Calculated properties

When undoped TaNO (P21/c) is measured, the band gap is 2.37 eV (powder, optical). With HSE06, we obtain for gold incorporated on the tantalum sublattice (AuTa) in β-TaNO (1 in every 8 substituted) a calculated width of the largest electronic gap close to EF of 1.781 eV and a calculated HOMO-LUMO gap of 1.781 eV. With HSE06, we obtain for the (11-20) surface of NiB4 [R-3m] (5.8 Å film) (remark: doubtful) a vacuum work function of 5.2 eV. With LDA, we obtain for the hexagonal potassium bismuthide(0001) surface [P6_3/mmc] (film 21.7 angstroms in thickness) an electron affinity (EA) of 1.6 eV. With PET-OMat-S (machine-learned potential), we obtain for the neutral tellurium vacancy (VTe) (next to 2 Nb and 1 Re) in NbReS2Te2 [Imm2] (36-atom simulation cell, with respect to the elemental phases) a defect formation energy of 1.8 eV. With r2SCAN, we obtain for the IrRh2CoAl4(11-20) surface [R-3m] (film 10.4 angstroms in thickness) a N(E) within ~0.2 eV of EF of 0.484 states/eV per atom. With r2SCAN, we obtain for the (010) surface of ZnTiO3 [Cmc21] (6.8 Å film) an electron affinity (EA) of 4.0 eV. Calculations on Sb4Sc3BiSe6Te6 [Pm] with MS0 (remark: doubtful: it includes the strain energy of another functional's geometry) yield a formation energy referenced to the R3m phases of Sb2Sc2Se3Te3 and Sb2Bi2Se3Te3 of 12.66 meV atom⁻¹. Calculations on the Fe2PdNi6(001) surface [C2/m] (film 21.4 angstroms in thickness) with PBEsol yield a total magnetic moment per atom of 1.1 Bohr magnetons per atom. Calculations on Rh substituting for Pt (site 1 of 2) in VPt3S8 [P-3m1] (1 in 9) with r²SCAN+rVV10 (remark: doubtful: it includes the strain energy of another functional's geometry) yield a substitutional energy of 0.0 eV. With WC, we obtain for zinc incorporated on the copper sublattice (ZnCu) in SrLaCuTe3 [Cmcm] (1 in every 6 substituted) (remark: doubtful: it includes the strain energy of another functional's geometry) a substitutional energy of 0.2 eV. With r2SCAN, we obtain for a neutral Sn-on-Si antisite (site 2 of 2) in SnSi2Ge3 [P21] (24-atom cell) a mean outward displacement of first-shell atoms from the defect site of 0.154 Å and a maximum host-atom displacement of 0.203 Å. With PBEsol, we obtain for Ni3AgAl4 [Im-3m] an atomic volume of 13 A^3/atom. Calculations on Mn2Co3NiAu2N [Fmm2] with PBEsol yield an atomic volume of 12 A^3/atom. With HSE12, we obtain for nitrogen incorporated on the oxygen sublattice (NO) (3-fold site) in LuBiO4 [C2/c] (1 in every 16 substituted) a calculated HOMO-LUMO gap of 2.276 eV, a total spin moment ms of the cell of 1 μ_B and a largest atomic spin magnetic moment of 0.771 μ_B. With HISS+SOC, we obtain for a two-dimensional structure of TlGeF2Br [P2_1/m] (2-layer-thick film) an E_vac − E_VBM of 6.6 eV. Calculations on the neutral rhodium vacancy (VRh) in CaMg2Rh [Pnma] (simulation box of 32 atoms) with SCAN+rVV10 yield a N(E) within ~0.4 eV of EF of 0.488 states/eV per atom. With r2SCAN, we obtain for Ni5Al3 [Cmmm] a N(E) within ~0.4 eV of EF of 0.440 states/eV per atom. Calculations on the (110) surface of Ta5W4 [I4/mmm] (13.7 Å film) with HISS (remark: doubtful: it includes the strain energy of another functional's geometry) yield a γ_surf of 3.2 J/m². With HSE06, we obtain for the neutral nickel vacancy (VNi) in ZrCo3Ni3Ge6 [P31m] (simulation box of 39 atoms) a N(E) within ~0.4 eV of EF of 0.325 states/eV per atom. Calculations on the neutral oxygen interstitial (O_i) in Au3Ag3Al2 [P-62m] (simulation box of 24 atoms) with PBEsol yield a N(E) within ~0.4 eV of EF of 0.206 states/eV per atom. Calculations on Mn3V3Si2 [Pn-3m] with r²SCAN-L (remark: doubtful) yield a N(E) within ~0.4 eV of EF of 0.999 states/eV per atom, a spin polarisation near the Fermi level of 4.19 % and a largest atomic spin magnetic moment of 2.247 μ_B. Calculations on platinum incorporated on the nickel sublattice (PtNi) (site 3 of 5) in Ni12AlSi3 [P4/mmm] (8.33% Pt doping) with HSE06 yield a N(E) within ~0.4 eV of EF of 0.505 states/eV per atom. Calculations on cobalt incorporated on the platinum sublattice (CoPt) in A15 Mo3Pt [Pm-3n] (1 in every 8 substituted) with r²SCAN+rVV10 yield a substitutional energy of 0.8 eV. With HSE06+D3, we obtain for Bi4Se3S5 [Cm] a volumetric mass density of 6.652 g/cc, a nearest-neighbor distance averaged over all atoms of 2.476 Å, a unit-cell edge length a of 16.14 Å, a unit-cell edge length b of 4.070 Å, a lattice parameter c of 11.80 Å and an angle between the a and c axes of the conventional cell of 127.4 deg.